crystal & space group & system & functional & remark & result & experiment \\
\hline
Co$_{4}$HfTaSi$_{4}$ & No. 65 & - & DFT (PBE) & - & volume 13.0 Å³ per atom & - \\
Ni$_{2}$AgCu$_{3}$ & No. 6 & +2.4% biaxial strain in the (001) plane, other dimensions held & DFT (PBEsol) & - & density of states within about 0.2 eV of the Fermi level 0.665 states/eV per atom; energy relative to the unstrained cell 15.44 meV/atom; mean in-plane stress, positive in tension 8.447 GPa & - \\
Sc3AlN4 & P-43m & +1.5% uniaxial strain along [110] & B3LYP & - & calculated band gap 4.07 eV & - \\
Al$_{4}$PSbAs$_{2}$ & No. 82 & +1.6% biaxial strain in the (001) plane & DFT (PBEsol) & without LO-TO splitting & top optical phonon 381 cm⁻¹ & - \\
WMo2TaTe8 & Pm & on the lattice of WMo2VTe8 & PBE+D3(BJ) & - & density of states within about 0.4 eV of the Fermi level 0.323 states/eV per atom & - \\
Ga$_{4}$PAs$_{3}$ & No. 38 & - & GW (G0W0 from PBEsol) & - & calculated smallest direct gap 1.147 eV & Ga4PAs3 (alloy, F-43m): band gap = 1.72 eV (film, photoluminescence) \\
Mo$_{2}$SSe$_{3}$ & No. 156 & - & PBE0 & - & calculated smallest direct gap 2.452 eV & - \\
body-centered cubic Nb & - & - & GFN1-xTB (tight binding) & - & volume 19.1 Å³ per atom & volume = 18.07 Å³/atom (diffraction) \\
Pb2HfSnO6 & Pmm2 & - & DFT (PBE) & doubtful & hole mass (harmonic mean over directions) 0.689 m_e & - \\
TaNbCo4 & F-43m & no spin & DFT (PBEsol) & - & density of states within about 0.2 eV of the Fermi level 1.526 states/eV per atom; energy relative to the ferromagnetic start 0.57 meV per Co atom & - \\
ZnO & No. 194 & - & PBE+D3(BJ) & - & energy relative to the zinc blende structure 263.4 meV/atom & - \\
bcc Ag & - & - & PBE+D3 & - & volume 17.1 Å³ per atom & Ag (Fm-3m): volume = 17.05 Å³/atom (293 K, diffraction) \\
LaAgO$_{3}$ & No. 221 & - & LAK & - & calculated band gap 0.00 eV & - \\
TiSnAs$_{2}$S$_{2}$ & No. 44 & - & optB88-vdW & - & density of states within about 0.2 eV of the Fermi level 0.542 states/eV per atom & - \\
Al8As7Sb & Pm & +2.4% uniaxial strain along [010], other dimensions held & DFT-LDA & - & hole mass (harmonic mean over directions) 0.271 m_e & - \\
Mg$_{2}$PtGa & No. 216 & on the lattice of Li2PtGa & DFT (PBE) & - & mean distance to the nearest neighbour 2.637 Å; mean distance from the Mg site to its 8 nearest neighbours 2.637 Å & - \\
beta-Si$_{3}$N$_{4}$ & - & at 5 GPa & DFT (PBEsol) & without LO-TO splitting & top optical phonon 1067 cm⁻¹ & Si3N4 (P63/m) at ambient pressure: highest zone-centre phonon = 1047 cm⁻¹ (Raman) \\
CuAlNBr & No. 160 & on the lattice of CuAlNCl & MS2 & - & density of states within about 0.2 eV of the Fermi level 0.385 states/eV per atom; mean Fermi velocity 3.666 10⁵ m/s & - \\
Ge$_{2}$MoCrTe$_{6}$ & - & two-dimensional crystal, +2% uniaxial strain in its plane, at right angles to a shortest lattice vector & rSCAN & - & ionization potential 5.34 eV & - \\
ScRh6C2S2 & Pm & - & DFT (PBEsol) & - & density of states within about 0.4 eV of the Fermi level 0.580 states/eV per atom & - \\
SbVSe$_{4}$ & No. 187 & +1% biaxial strain in the (0001) plane & DFT-LDA & - & density of states within about 0.2 eV of the Fermi level 0.493 states/eV per atom; spin polarisation near the Fermi level -27.00 %; largest spin moment on one atom 1.137 μB & - \\
Mg3ZnO4 & Pm-3m & +1.2% uniaxial strain along [111] & GW (G0W0 from PBE) & - & calculated band gap 4.40 eV & - \\
Sn$_{2}$SSe & No. 166 & - & DFT (PBE) & - & volume 26.2 Å³ per atom & - \\
Ga$_{2}$PBi & No. 160 & -3% uniaxial strain along [0001] & DFT (PBE) & - & calculated band gap 0.00 eV & - \\
GaGe$_{2}$SbTe$_{5}$ & No. 156 & - & DFT (r2SCAN) & doubtful: it includes the strain energy of another functional's geometry & energy of formation -0.09 eV per atom & - \\
HgZnSe$_{2}$ & No. 156 & - & PBE+D3(BJ) & doubtful & shear modulus (Hill average) 16.40 GPa; Young's modulus (Hill average) 44.63 GPa; elastic constant C11 71.48 GPa; elastic constant C12 44.21 GPa; elastic constant C13 37.43 GPa; elastic constant C33 101.0 GPa & - \\
AuLi$_{2}$AsTe$_{4}$ & No. 111 & -1.6% biaxial strain in the (110) plane & DFT (PBEsol) & - & density of states within about 0.2 eV of the Fermi level 0.398 states/eV per atom; energy relative to the unstrained cell 1.546 meV/atom; mean in-plane stress, positive in tension -0.472 GPa & - \\
hcp Cu & - & - & EAM (force field) & without LO-TO splitting & top optical phonon 255 cm⁻¹ & - \\
TiMoSe$_{2}$ & No. 164 & - & DFT (PBE) & - & density of states within about 0.2 eV of the Fermi level 0.778 states/eV per atom; mean Fermi velocity 3.503 10⁵ m/s & - \\
Pb2ZrTiO6 & I4/m & -1% biaxial strain in the (110) plane & PET-OMat-S (machine-learned potential) & - & volume 13.3 Å³ per atom & - \\
Hf2ZrTiO8 & Cm & +3% uniaxial strain along [001] & DFT (PBEsol) & - & mean electron mass 1.00 electron masses & - \\
wolframite-type InVO4 & P2/c & - & TPSS & - & calculated band gap 1.73 eV & - \\